We ran PBEsol on CeCoGe3 in I4mm (+0.5% uniaxial strain along [100]) and found that its volume is 17.5 Å³/atom. In the lab, unstrained CeCoGe3 (I4mm) shows a volume of 18.34 Å³/atom (diffraction).
We ran PET-MAD-S 1.6 (machine-learned potential) on CsSrInI6 in P312, trigonal and found that its volume is 53.1 Å³/atom.
When CdZn5S6 in Pmm2, orthorhombic is calculated with PBEsol, the volume is 20.0 Å³/atom.
When SrTiIrGa in F-43m, cubic is calculated with r2SCAN, the volume is 18.0 Å³/atom.
When SrCaZn in P4/nmm is calculated with HSE06, the volume is 36.3 Å³/atom.
We ran PBEsol on SrZrN2 in R-3m, rhombohedral and found that its volume is 14.2 Å³/atom.
We ran mBEEF on Ti3Ge in Pm-3n, cubic and found that its volume is 15.7 Å³/atom.
When ZrNiCuSi2 in I-4m2, tetragonal is calculated with SOGGA, the volume is 13.6 Å³/atom.
When TaNiIr2 in I-4m2, tetragonal is calculated with PBEsol, the volume is 13.9 Å³/atom.
We ran r2SCAN on GaAlBP3 in P3m1, trigonal (+1.5% biaxial strain in the (0001) plane) and found that its volume is 17.9 Å³/atom.
When AgMn2TlTe4 in I-42m, tetragonal is calculated with HSE06, the volume is 33.7 Å³/atom.
We ran HSE06 on Be2Zn3CdSe2Te4 in C2, monoclinic (-2% uniaxial strain along [100]) and found that its volume is 25.5 Å³/atom.
When Ba2LaTaO6 in C2/m, monoclinic (at 2.5 GPa) is calculated with PET-MAD-S 1.6 (machine-learned potential), the volume is 15.9 Å³/atom.
We ran LDA on Ca8SnGeP2 in I4/mmm (at 2 GPa) and found that its volume is 27.1 Å³/atom.
We ran r2SCAN+D3(BJ)-ATM on BaZrSb2O8 in P-3m1, trigonal and found that its volume is 17.8 Å³/atom.
We ran GFN1-xTB (tight binding) on InAl3As3Bi in P3m1 and found that its volume is 26.1 Å³/atom.
When Ag2SnTe3 in Imm2 is calculated with r2SCAN, the volume is 33.6 Å³/atom.
When V4Mo in R-3m, rhombohedral (at 4 GPa) is calculated with r2SCAN+SOC, the volume is 13.4 Å³/atom.
When Pt2Al3 in I4/mmm, tetragonal is calculated with PBEsol, the volume is 14.7 Å³/atom.
When D022 NbPd3 in I4/mmm is calculated with HSE06, the volume is 15.1 Å³/atom. Experiment gives it a volume of 14.90 Å³/atom (diffraction).
When YAuCuSi2 in I-4m2, tetragonal is calculated with PET-OMAD-S (machine-learned potential), the volume is 16.6 Å³/atom.
When Ba2TaNO3 in Cmcm, orthorhombic is calculated with OFR2, the volume is 16.0 Å³/atom.
We ran PBEsol+D3(BJ) on GaSeCl in P21/m, monoclinic and found that its volume is 23.7 Å³/atom.
We ran r2SCAN+rVV10 on Co3Ga2Ge in Cmmm and found that its volume is 11.6 Å³/atom.
When Zr3S5Te in P3m1, trigonal (-1.5% uniaxial strain along [11-20]) is calculated with LDA, the volume is 21.9 Å³/atom.
When H4GeNCl3 in R3, rhombohedral is calculated with vdW-DF2, the volume is 18.8 Å³/atom.
When SiGeCl4 in Pmn21, orthorhombic (+3% biaxial strain in the (100) plane) is calculated with rVV10, the volume is 29.6 Å³/atom.
When Ba3FeBi2O9 in P-3m1, trigonal (at 6 GPa) is calculated with PET-OMat-S (machine-learned potential), the volume is 14.8 Å³/atom.
We ran PBEsol on VFe2Rh in I4/mmm, tetragonal (remark: doubtful) and found that its volume is 11.7 Å³/atom.
We ran r2SCAN on Ga4AlP4Sb in Imm2, orthorhombic and found that its volume is 21.8 Å³/atom.
When Rb2MgGeO4 in I-4, tetragonal is calculated with SevenNet-l3i5 (machine-learned potential), the volume is 17.4 Å³/atom.
When YAg2Ga2 in I4/mmm, tetragonal is calculated with PBEsol, the volume is 19.0 Å³/atom.